How well do first-principles methods describe CuFe2O4 (Fd-3m)?

Lattice constant a
- calculated, DFT-PBEsol: 8.054 Å
- measured: 8.405 Å (298 K, powder XRD)
- measured: 8.38 Å (inverse spinel)
- measured: 8.369 Å (spinel, X-ray powder diffraction)
- measured: 8.37 Å (cubic spinel)

Density
- calculated, DFT-PBEsol: 6.082 g/cm³
- measured: 5.42 g/cm³ (cubic spinel, X-ray density)

Net moment
- calculated, DFT-PBEsol: 0.429 μB/atom
- calculated, WC: 0.429 μB/atom
- calculated, PBE+U: 1.286 μB/atom
- calculated, DFT-PBE: 0.428 μB/atom
- measured: 0.186 μB (saturation moment per atom, spinel, from saturation magnetisation)